Within optB86b-vdW, TiZr2NbSi4 [Pmmm, #47] is found to have a calculated band gap of 0.00 eV. HfSSe [Cm, #8] (cell parameters taken from TiSSe) was studied in PBE, where its calculated band gap equals 0.00 eV. In5GaAs6 [Pm, #6] was studied in revPBE, where its calculated band gap equals 0.00 eV. Li4Na2HgPb [P4/mmm] was studied in BLYP, where its calculated band gap equals 0.00 eV. Within HSE06@PBE, GeSi5 [C2/m, #12] is found to have a calculated band gap of 0.89 eV. In2Ga3AlSb6 [P3m1, #156] ((0001) in-plane biaxial strain of -0.5%) was studied in rSCAN (remark: doubtful: the gap is so narrow that the bands may be crossed or inverted), where its calculated band gap equals 0.08 eV. Mo2S3Se [P-3m1, #164] (P-3m1 configuration, 5% heteroatomic pairs) was studied in PBE+D3(BJ), where its calculated band gap equals 0.55 eV. When Mo2S3Se (alloy, P63/mmc) is measured, the optical gap is 1.79 eV (1 layer, photoluminescence). PbH4 [Cmcm, #63] was studied in LDA, where its calculated band gap equals 0.00 eV. Ge2Si3C3Sn2 [P3m1, #156] ((0001) in-plane biaxial strain of +0.5%) was studied in LDA, where its calculated band gap equals 0.00 eV. InGaN2 [P3m1, #156] (P = 6 GPa) was studied in GW (G0W0@LDA), where its calculated band gap equals 1.04 eV. Experimentally, In0.5Ga0.5N (alloy, wurtzite, P63mc) has a band gap of 1.75 eV (film, 295 K, optical absorption). Hg5Se4Te [I-4m2, #119] ([001] axis strained uniaxially by -2%) was studied in LDA, where its calculated band gap equals 0.00 eV. InGa3TeSe3 [P3m1, #156] ((0001) in-plane biaxial strain of -0.8%) was studied in PBE0@PBE, where its calculated band gap equals 1.84 eV.